Calculated properties

PET-OMAD-S (machine-learned potential) run on Ti3V2N4 (C2/m), at 4 GPa finished: bulk elastic modulus = 259 GPa
GGA-PBEsol run on CoIr₂W (#139) finished: bulk elastic modulus = 335 GPa
rVV10 run on Ga₂Ni₂Se₅ (#164) finished: bulk elastic modulus = 46 GPa
PET-OMat-S (machine-learned potential) run on Al₃Co₄Ge (#47) finished: bulk elastic modulus = 170 GPa
rev-vdW-DF2 run on ScSeCl (#59), in the unit cell of ScSCl finished: bulk elastic modulus = 47 GPa
GGA-PBEsol run on Cs3NaO8 (C2/m) finished: bulk elastic modulus = 24 GPa
MACE-MPA-0 (machine-learned potential) run on CuNaSe (#67) (remark: doubtful: it relaxed to a cell whose proportions differ from the given one's by over 8%) finished: bulk elastic modulus = 22 GPa
r²SCAN run on Cd₄MgSTe₄ (#119) finished: bulk elastic modulus = 43 GPa
GGA-PBEsol run on Ni₂La₃S₆ (#139) finished: bulk elastic modulus = 80 GPa
PET-OMat-S (machine-learned potential) run on MgPd₅ (#12) finished: bulk elastic modulus = 138 GPa
SevenNet-0 (machine-learned potential) run on Pt₃Pd₃Co (#160) finished: bulk elastic modulus = 179 GPa
r²SCAN run on AlB2-type TaB₂ (#191) finished: bulk elastic modulus = 316 GPa [measured: bulk modulus 336.3 GPa (AlB2-type hexagonal, powder, equation of state from high-pressure X-ray diffraction)]